EuOI (P4/nmm, No. 129) by rVV10 => density 6.511 g/cm³, mean distance to the nearest neighbour 2.701 Å, lattice constant a 4.033 Å, lattice constant c 9.246 Å, mean distance from the Eu site to its 4 nearest neighbours 2.324 Å; vs experiment: a = 3.993, c = 9.186 Å
Ca5Bi2OSe (P4/mmm, No. 123) by r²SCAN => density 4.874 g/cm³, mean distance to the nearest neighbour 2.790 Å, lattice constant a 4.654 Å, lattice constant c 11.22 Å, mean distance from the Ca site to its first shell of neighbours 2.872 Å
In2SeS (P21/m) by r2SCAN+D3(BJ) => density 5.020 g/cm³, mean distance to the nearest neighbour 2.558 Å, lattice constant a 6.842 Å, lattice constant b 3.952 Å, lattice constant c 8.657 Å, β of the conventional cell 105.7 °
Y4GaAlN6 (C2/m, No. 12) by HSE => density 5.811 g/cm³, mean distance to the nearest neighbour 2.229 Å, lattice constant a 5.819 Å, lattice constant b 9.740 Å, lattice constant c 5.821 Å, β of the conventional cell 111.7 °